Computed values

Cs [Fm-3m] by r2SCAN => calculated E_g 0.0 eV; vs experimental value: Cs (bcc, Im-3m): band gap 0 eV (a metal, no gap)
rhombohedral BaMn3(CO3)4 [R32, rhombohedral] by r2SCAN+U => Ba 5p PDOS per atom integrated over occupied states 5.9, band center ε_5p − E_VBM of occupied Ba states -11.43 eV, Mn 3d PDOS per atom integrated over occupied states 5.2, band center ε_3d − E_VBM of occupied Mn states -2.29 eV, C 2p PDOS per atom integrated over occupied states 1.4, band center ε_2p − E_VBM of occupied C states -7.09 eV
tetragonal Sc4IrZn3 [P4/mmm, tetragonal] by r2SCAN => ε′(633 nm) -1.7, imaginary part of the dielectric function at 633 nm 16
cubic Mn3Cr2Si3O12 [Ia-3d, cubic] by r2SCAN+U => incompressibility 169 GPa
hexagonal LaSn3 [P6_3/mmc, hexagonal] by r2SCAN => mean atomic volume 28 Å3/atom; vs experimental value: LaSn3 (Pm-3m): volume 27.34 Å³/atom (diffraction)
Ce6Os2Pb [C2/m] by r2SCAN => ΔH_f -0.3 eV atom⁻¹
monoclinic Li3Cd2RuO6 [C2/m, monoclinic] by r2SCAN => effective mass of electrons 2.60 m₀
monoclinic Th2OsZn [P2_1/m, monoclinic], 189Os Mössbauer spectrum by r2SCAN => Os IS (vs. 189Ir source) -2.05 mm/s
C14H12F2N4S2 [P-1] by r2SCAN+rVV10 => valence-band separation E_v1 − E_v2 0.00 eV
AcUZrO6 [P-31c] by r2SCAN+U => net magnetization 0.1 Bohr magnetons per atom
monoclinic CsTiGeI6 [C2, monoclinic] by r2SCAN+U+rVV10 shifted to the HSE06 gap => refractive index in the long-wavelength limit 2.15, clamped-ion dielectric permittivity ε(∞) 4.62, refractive index at a wavelength of 589 nm 2.62, long-wavelength birefringence 0.144, birefringence at 589 nm 0.802, absorption threshold for vertical transitions at α = 1 μm⁻¹ 2.06 eV
ScGeTe3 [P21/m] by r2SCAN+rVV10 => stiffness matrix element C44 2.3 GPa, stiffness matrix element C55 10.1 GPa, stiffness matrix element C66 18.0 GPa, stiffness matrix element C15 0.4 GPa, stiffness matrix element C25 2.0 GPa, stiffness matrix element C35 3.0 GPa